Simulation summary

When In2 Li2 S6 Si1 (Cc, No. 9) is calculated with rVV10, the a-axis length is 12.218 Å, the b is 7.019 Å, the c is 12.225 Å and the crystallographic angle β is 110.52 degrees. In experiments on it, a = 12.074, b = 7.022, c = 12.08 Å (single crystal, 296 K, single-crystal diffraction, on the paper's own axes).

When Tm2S3 (Ia-3) is calculated with HSE06+D3, the a-axis length is 12.339 Å. In the lab, it shows a = 12.489 Å (diffraction).

We ran r2SCAN0 on spinel CdCr<sub>2</sub>O<sub>4</sub> (Fd-3m, No. 227) and found that its a-axis length is 8.567 Å. Experimentally, it has a = 8.584 Å (spinel).

When Cu1 K2 Nb1 S4 (Fddd, No. 70) is calculated with r2SCAN meta-GGA, the a-axis length is 5.547 Å, the b is 13.209 Å and the c is 23.243 Å. In the lab, it shows a = 5.585, b = 13.132, c = 23.126 Å (diffraction, on the paper's own axes).

When Cd1 Se4 Sn1 Tl2 (I-42m, No. 121) is calculated with rev-vdW-DF2, the a-axis length is 8.074 Å and the c is 6.923 Å. In the lab, Cd1 Se4 Sn1 Tl2 (I-42m) shows a = 8.049, c = 6.857 Å (polycrystal, powder X-ray diffraction).

We ran B3LYP on B3 Cd4 O10 Y1 (Cm, No. 8) and found that its a-axis length is 8.009 Å, its b is 15.966 Å, its c is 3.522 Å and its crystallographic angle β is 100.42 degrees.

We ran r2SCAN+rVV10 on tetragonal Fe2B (I4/mcm) and found that its a-axis length is 5.078 Å and its c is 4.225 Å. Measurements on it find a = 5.109, c = 4.248 Å (CuAl2 type).

We ran BEEF-vdW on Ag1 Cs2 F4 (Cmce, No. 64) and found that its a-axis length is 14.716 Å, its b is 6.730 Å and its c is 6.730 Å.

When B2 ScRu is calculated with MS2, the a-axis length is 3.192 Å. When ScRu (Pm-3m) is measured, a = 3.203 Å (CsCl type).

We ran revPBE on hexagonal VSi<sub>2</sub> and found that its a-axis length is 4.586 Å and its c is 6.390 Å. In experiments on it, a = 4.56, c = 6.36 Å (C40).

When NaBO2 (R-3c) is calculated with DFT-LDA, the a-axis length is 11.720 Å and the c is 6.144 Å. Measurements on it find a = 11.925, c = 6.439 Å (X-ray diffraction).

When full-Heusler Ru<sub>2</sub>MnGe is calculated with BLYP, the a-axis length is 6.098 Å. Measurements on it find a = 5.985 Å (powder).